DFT results

Nb2AlC MAX phase [P63/mmc], (10-10) surface, 5.4 Å film
functional: DFT (r2SCAN)
theoretical band-gap energy: 0.0 eV
lab value: bulk Nb2AlC (MAX phase, P63/mmc): band gap 0 eV (a metal, no gap)

Al$_2$NP(11-20) surface [P3m1], 12.2 Å thick film
functional: DFT (PBE)
mean NN distance: 1.997 Å
separation of the film's two opposite outermost atomic planes: 11.61 Å
shortest interatomic distance d$_{min}$: 1.817 Å

15R-SiC, C-site N (NC) (site 1 of 5), site fraction 1/20
functional: PET-OMAD-S (machine-learned potential)
substitutional energy: -1.4 eV

In$_2$Ga$_3$AlSbAs$_5$ [Cm], In-site Ge (GeIn) (next to 2 As and 2 Sb), site fraction 1/6
functional: DFT (PBEsol)
remark: doubtful
substitutional energy: 0.4 eV

monoclinic CrCl$_3$
functional: vdW-DF
net spin moment: 0.8 μB per atom
lab value: CrCl3 (R-3): saturation moment per atom 0.72 μB (in a saturating field, magnetometry)

In(110) surface [Im-3m], 10.5 Å thick film
functional: PET-OMat-S (machine-learned potential)
surface energy γ: 0.3 J/m²
lab value: In (I4/mmm): mean surface energy 0.63 J/m² (generally measured just below melting point)

SnSb(100) surface [P4/mmm], 12.4 Å thick film
functional: PW91
remark: doubtful: it includes the strain energy of another functional's geometry
surface energy γ: 0.4 J/m²

Ge3Sn3N8 [P-6]
functional: DFT (PBEsol)
atomic volume: 14 A^3/atom

Ge$_2$Si(100) surface [C2/m], H-terminated 17.8 Å slab
functional: DFT-LDA
EA: 3.5 eV

V$_2$MoO$_8$ [Cm], 2D slab, 2-layer
functional: rVV10
remark: doubtful
EA: 7.9 eV

Cu$_2$SO$_4$ [Fddd], 2D slab, thickness 1 layer
functional: vdW-DF2
m$_h$* (harmonic average over directions): 2.232 m_0

CrB-type SrSi(001) surface, 10.1 Å thick film
functional: DFT (PBE)
surface energy γ: 0.6 J/m²